Computed values

1. Bi$_4$Ge$_3$O$_{12}$ [I-43d, #220]: r2SCAN meta-GGA length of lattice vector a 10.551 angstrom; vs lab value: a = 10.513 Å (X-ray diffraction)
2. C40 NbSi$_2$ [P6$_2$22, #180]: rVV10 length of lattice vector a 4.839 angstrom, lattice parameter c 6.636 angstrom; vs lab value: a = 4.785, c = 6.576 Å (CrSi2 type (C40), X-ray diffraction)
3. TiBr$_2$ [P-3m1, #164]: DFT-LDA length of lattice vector a 3.380 angstrom, lattice parameter c 6.525 angstrom; vs lab value: a = 3.629, c = 6.492 Å (CdI2 type)
4. LiSrAlF$_6$ [P-31c, #163]: optB86b-vdW length of lattice vector a 5.100 angstrom, lattice parameter c 10.261 angstrom; vs lab value: a = 5.084, c = 10.21 Å (LiCaAlF6 type)
5. BeAl$_2$O$_4$ [Pnma, #62]: RPBE length of lattice vector a 9.577 angstrom, cell length b 5.571 angstrom, lattice parameter c 4.496 angstrom; vs lab value: a = 9.396, b = 5.471, c = 4.424 Å (298 K, diffraction, on the paper's own axes)
6. Tl$_4$Ta$_2$S$_{11}$ [P-1, #2]: rVV10 length of lattice vector a 7.771 angstrom, cell length b 8.940 angstrom, lattice parameter c 13.507 angstrom, unit-cell parameter α 72.83 degrees, angle β between lattice vectors a and c 88.73 degrees, lattice angle γ 86.41 degrees
7. TiS$_3$ [P2$_1$/m, #11]: revPBE+D3 length of lattice vector a 4.845 angstrom, cell length b 3.349 angstrom, lattice parameter c 8.493 angstrom, angle β between lattice vectors a and c 97.47 degrees; vs lab value: a = 4.948, b = 3.379, c = 8.748 Å (single crystal, single-crystal X-ray diffraction, on the paper's own axes)
8. Ga$_2$SnGeS$_6$ [Fdd2, #43]: r2SCAN+rVV10 length of lattice vector a 7.167 angstrom, cell length b 45.270 angstrom, lattice parameter c 11.646 angstrom; vs lab value: a = 7.229, b = 45.366, c = 11.607 Å (298 K, diffraction, on the paper's own axes)
9. AlB2-type TaB2 [P6/mmm]: DFT (PBE) length of lattice vector a 3.101 angstrom, lattice parameter c 3.323 angstrom; vs lab value: a = 3.088, c = 3.226 Å (hexagonal)
10. CsBi$_4$Te$_6$ [C2/m, #12]: PBE0 length of lattice vector a 52.354 angstrom, cell length b 4.404 angstrom, lattice parameter c 14.734 angstrom, angle β between lattice vectors a and c 100.09 degrees; vs lab value: a = 51.92, b = 4.402, c = 14.512 Å (single crystal, 293 K, single-crystal X-ray diffraction, on the paper's own axes)
11. α-Sm [R-3m]: PBE+D3 length of lattice vector a 3.597 angstrom, lattice parameter c 25.912 angstrom; vs lab value: a = 3.629, c = 26.207 Å (α, 298 K)
12. Cs$_4$Ge(P$_2$Se$_6$)$_2$ [Pca2$_1$, #29]: BLYP (remark: it relaxed far from the starting structure) length of lattice vector a 16.072 angstrom, cell length b 8.292 angstrom, lattice parameter c 26.317 angstrom; vs lab value: a = 14.327, b = 7.62, c = 24.63 Å (293 K, diffraction, on the paper's own axes)